Crystal	Space group	System	Method	Remark	Result	experimental value
Ni9SiSb2	P4/mmm	V_Si⁰ center, supercell of 48 atoms	r2SCAN meta-GGA	-	mean outward shift of the defect site's first shell of neighbours 0.007 Å; largest shift of a host atom 0.098 Å	-
Zr3Sc2C4 (001) surface	C2/m	t_film = 14.1 Å	vdW-DF3-opt2	doubtful: it includes the strain energy of another functional's geometry	surface energy 1.59 J/m²	-
YScGa	-	(100) film, about 8 Å thick (on the ordered crystal's own axes), with Al for the outermost Ga	SG4	-	density of states within about 0.2 eV of the Fermi level 1.490 states/eV per atom	-
In2Ba3Ge2	Immm	-	DFT (PBEsol)	-	formation energy -0.55 eV per atom	-
BiIn2Se2S2	Imma	-	DFT-LDA	doubtful: it includes the strain energy of another functional's geometry	formation energy -0.48 eV per atom	-
TiAlSiN (10-10) surface	P63mc	t_film = 4.9 Å	r2SCAN meta-GGA	doubtful: the cells may differ in a second way, such as a distortion that only some of them made, so their differences needn't come from the stated change	surface energy 1.29 J/m²	-
LaPdMnGe2	I-4m2	(100) surface, 4.2 Å film	DFT (PBEsol)	-	work function 3.72 eV	-
BiSb3S3Te3	Pm	-	HSE06+D3	-	calculated smallest direct gap 0.666 eV	-
Zn2CaCs2Se2S2	C2/m	-	DFT (PBEsol)	-	bulk modulus 28 GPa	-
CoMn3	Fm-3m	Fe_Mn center (next to 8 Mn), substitution level 1/24	r2SCAN meta-GGA	-	density of states within about 0.4 eV of the Fermi level 0.969 states/eV per atom; spin polarisation near the Fermi level 1.29 %; net spin moment of the cell 86.08 μB; largest spin moment on one atom 3.425 μB	-
CaHfO3 (calcium hafnate)	R-3	(11-20) facet, t_film = 11.0 Å	HISS	-	ionization energy 7.66 eV	-
Ru5Si3	P63/mcm	-	DFT (PBEsol)	-	density of states within about 0.4 eV of the Fermi level 0.705 states/eV per atom	-
HgSbAs (11-20) surface	R3m	t_film = 3.9 Å	HSE06 hybrid DFT	-	work function 4.66 eV	-
Pd5Zn6	C2/m	(110) surface, 10.5 Å film	HSE06 hybrid DFT	-	calculated band gap 0.00 eV	-
BaSnO3 (barium stannate)	R-3	(11-20) facet, t_film = 5.7 Å	HSE12	-	calculated band gap 4.47 eV	bulk BaSnO3 (cubic perovskite, Pm-3m): band gap = 2.95 eV (single crystal, optical transmission)
Y3In3TiS8	R-3m	neutral Ti-on-In antisite, 30-atom cell	r2SCAN meta-GGA	-	net spin moment of the cell 3 μB; largest spin moment on one atom 1.707 μB	-
NiPd2F8 (100) surface	C2/m	t_film = 4.5 Å	SOGGA	not the ground state	calculated band gap 0.00 eV	-
Sn2CuPdLa	P4/nmm	-	BLYP	-	calculated band gap 0.00 eV	-
Ti2Nb5Mo	I4/mmm	(100) surface, 11.4 Å film	PET-MAD-S 1.6 (machine-learned potential)	-	surface energy 2.18 J/m²	-
HgMg2Se3 (010) surface	Cc	t_film = 12.7 Å	HSE06 hybrid DFT	-	calculated smallest direct gap 2.502 eV	-
Ti4CaO8	R-3m	-	r2SCAN meta-GGA	-	density of states within about 0.4 eV of the Fermi level 0.533 states/eV per atom	-
ordered Mg0.5Zn0.5S	Pna21	V_S⁰ center (site 2 of 2), supercell of 32 atoms	HSE06 hybrid DFT	-	mean outward shift of the defect site's first shell of neighbours -0.256 Å; largest shift of a host atom 0.422 Å	-
PdVTe4	-	Fe_V center in a sheet, substitution level 1/6	DFT (PBEsol)	-	substitution energy 0.86 eV	-
ordered Hf0.5Ti0.5O2	I41md	-	DFT-LDA	-	volume 11.1 Å³ per atom	-